Zr3CN2 (space group Immm) was studied in r2SCAN (remark: doubtful: it includes the strain energy of another functional's geometry), where its enthalpy of formation equals -1.73 eV per atom.

LaSiGeNbO8 (space group I-4m2) was studied in PBE (remark: doubtful: it includes the strain energy of another functional's geometry), where its enthalpy of formation equals -2.45 eV per atom.

Measurements on ZrO2 (phase not stated) find a formation enthalpy of -1097.5 kJ/mol (298 K). Within PBE, t-ZrO2 is found to have an enthalpy of formation of -3.47 eV per atom.

As measured, YbSi (Cmcm) has a formation enthalpy of -102.2 kJ/mol (298 K, Knudsen effusion mass spectrometry and weight loss). Within PET-OMat-S (machine-learned potential), YbSi (space group Cmcm) is found to have an enthalpy of formation of -0.82 eV per atom.

Within r2SCAN, ordered W0.5Mo0.5O3 (space group Pm) (remark: doubtful: it includes the strain energy of another functional's geometry) is found to have an enthalpy of formation of -2.14 eV per atom.

As measured, Pt2Si (I4/mmm) has a formation enthalpy of -213 kJ/mol (298 K). Pt2Si (space group I4/mmm) was studied in PBEsol (remark: doubtful: it includes the strain energy of another functional's geometry), where its enthalpy of formation equals -0.74 eV per atom.

Within rev-vdW-DF2, Ta4NbVN6 (space group P-6) (remark: doubtful: it includes the strain energy of another functional's geometry) is found to have an enthalpy of formation of -1.30 eV per atom.

Pb2CGe (space group R3m) was studied in PBE, where its enthalpy of formation equals 0.97 eV per atom.

Sn3S2Se4 (space group Cm) was studied in SevenNet-l3i5+D3(BJ) (machine-learned potential), where its enthalpy of formation equals -0.42 eV per atom.

Within SevenNet-l3i5 (machine-learned potential), TiPtNiAl3 (space group Amm2) (remark: doubtful: it relaxed to a cell whose proportions differ from the given one's by over 8%) is found to have an enthalpy of formation of -0.70 eV per atom.

ordered ScCdIn0.5Ga0.5C2 (space group I-42m) was studied in MACE-MPA-0 (machine-learned potential), where its enthalpy of formation equals 0.72 eV per atom.

Within RPBE, WGe2 (space group I4/mmm) (remark: doubtful: it includes the strain energy of another functional's geometry) is found to have an enthalpy of formation of 0.21 eV per atom.

ordered Si1.5Ge0.5C (space group Pm) was studied in PW91 (remark: doubtful: it includes the strain energy of another functional's geometry), where its enthalpy of formation equals 0.34 eV per atom.

In experiments on TiSi (Pnma), the formation enthalpy is -145 kJ/mol (direct reaction calorimetry). Within PBE, FeB-type TiSi (space group Pnma) (remark: doubtful: it includes the strain energy of another functional's geometry) is found to have an enthalpy of formation of -0.77 eV per atom.

Ge3C (space group P-6m2) was studied in r2SCAN (remark: doubtful: it includes the strain energy of another functional's geometry), where its enthalpy of formation equals 0.61 eV per atom.

Within PET-OMat-S (machine-learned potential), Ga3PN2 (space group Cmc2_1) is found to have an enthalpy of formation of -0.36 eV per atom.